Calculated properties

When HgF2 [Fm-3m] is calculated with vdW-DF2, the length of lattice vector a is 5.736 Å. Experiment gives it a = 5.54 Å (fluorite type).
We ran GGA-PBEsol on BaGa2Ge2O8 [P21/c] and found that its total (electronic + ionic) dielectric constant is 7.8. In the lab, BaGa2Ge2O8 (P21/c) shows a static permittivity of 7 (P21/a, ceramic, at ~13 GHz, 98% dense).
We ran vdW-DF3-opt2 on SnF4 (tin(IV) fluoride) [I4/mmm] and found that its formation enthalpy is -2.47 eV atom⁻¹. Experimentally, it has a formation enthalpy of -1188 kJ/mol (298.15 K).
When La3Se4 [I-43d] is calculated with RPBE, the magnetic moment per atom is 0.00 μB/atom.
We ran B3LYP on A15 Cr3Ga and found that its length of lattice vector a is 5.016 Å. Measurements on it find a = 4.645 Å (Cr3Si type).
When layered perovskite lanthanum dititanate [P21] is calculated with vdW-DF3-opt2, the atomic volume is 12.6 Å3/atom. When it is measured, the volume is 12.65 Å³/atom (diffraction).
We ran PBEsol, harmonic, on the crystal relaxed again in that on Ta4AlC3 [P63/mmc] (remark: without LO-TO splitting) and found that its maximum zone-center phonon frequency (no LO-TO splitting) is 726 1/cm. Experiment gives it a highest zone-centre phonon of 685 cm⁻¹ (α, highest Raman-active mode, E1g, Raman spectroscopy).
When xenotime YPO4 [I41/amd] is calculated with GGA-PBE, the atomic volume is 12.3 Å3/atom. In the lab, it shows a volume of 11.87 Å³/atom (diffraction).